Calculated properties

We ran r²SCAN on cinnabar-type CdTe and found that its unit-cell edge length a is 4.561 Å and its c-axis lattice parameter is 10.47 Å.
When Ag on the Hg site in Ga₂HgSe₃Te (No. 1) (1/5 substitution) is calculated with r²SCAN, the unit-cell edge length a is 5.883 Å, the cell parameter along the b axis is 5.980 Å, the c-axis lattice parameter is 6.810 Å, the average distance from the impurity site to the 4 nearest atoms is 2.661 Å and the relative change in volume per atom is -0.542 %.
We ran GGA-PBEsol on CrHfCN (P4/mmm) and found that its unit-cell edge length a is 3.141 Å and its c-axis lattice parameter is 4.274 Å.
We ran r²SCAN on Ge on the Si site (site 7 of 8) in Ni₆CoRuSi₈ (No. 6) (1/16 substitution) and found that its unit-cell edge length a is 5.863 Å, its cell parameter along the b axis is 3.126 Å, its c-axis lattice parameter is 10.61 Å, its average distance from the impurity site to the 8 nearest atoms is 2.453 Å and its relative change in volume per atom is 0.713 %.
When Nb4PtRh11 (I4/mmm) is calculated with r²SCAN, the unit-cell edge length a is 7.762 Å and the c-axis lattice parameter is 7.721 Å.
When Se substituting for N (2-fold site) in CaN6 (Fddd) (1 in 36) is calculated with HSE, the unit-cell edge length a is 5.971 Å, the cell parameter along the b axis is 11.18 Å, the c-axis lattice parameter is 11.50 Å, the average distance from the impurity site to the 2 nearest atoms is 1.662 Å and the relative change in volume per atom is 1.896 %.
We ran GGA-PBEsol on Fe on the Ni site (next to 6 Al, 2 Cu and 6 Ni) in Al₅CuNi₆ (No. 71) (Fe doping level: 8.33%) and found that its unit-cell edge length a is 3.996 Å, its cell parameter along the b axis is 5.778 Å, its c-axis lattice parameter is 12.00 Å, its average distance from the impurity site to the 14 nearest atoms is 2.626 Å and its relative change in volume per atom is -0.068 %.
We ran HSE on Au₂KCs₃P₂ (No. 6) and found that its unit-cell edge length a is 6.485 Å, its cell parameter along the b axis is 6.664 Å, its c-axis lattice parameter is 6.712 Å, its theoretical density is 5.420 g/cc, its average nearest-neighbor distance ⟨d_NN⟩ is 2.989 Å and its average distance between K and its 15 nearest neighbours is 3.928 Å.
When CdSnSTe (No. 59) is calculated with r²SCAN, the unit-cell edge length a is 4.233 Å, the cell parameter along the b axis is 5.883 Å, the c-axis lattice parameter is 8.489 Å, the theoretical density is 6.140 g/cc, the average nearest-neighbor distance ⟨d_NN⟩ is 2.838 Å and the average distance between Te and its 6 nearest neighbours is 3.081 Å.
We ran r²SCAN on NbZr₃HfN₅ (No. 8) and found that its unit-cell edge length a is 5.567 Å, its cell parameter along the b axis is 3.212 Å and its c-axis lattice parameter is 13.20 Å.
When tau-Co₂₃B₆ is calculated with r²SCAN, the unit-cell edge length a is 10.36 Å. When Co23B6 (Fm-3m) is measured, a = 10.462 Å (single crystal, single-crystal X-ray diffraction).
We ran r²SCAN on Ag on the Rh site (next to 8 In and 6 Rh) in In₄AuRh₅ (No. 123) (1/20 substitution) and found that its unit-cell edge length a is 3.227 Å, its c-axis lattice parameter is 15.80 Å, its average distance from the impurity site to the 14 nearest atoms is 2.995 Å and its relative change in volume per atom is 0.871 %.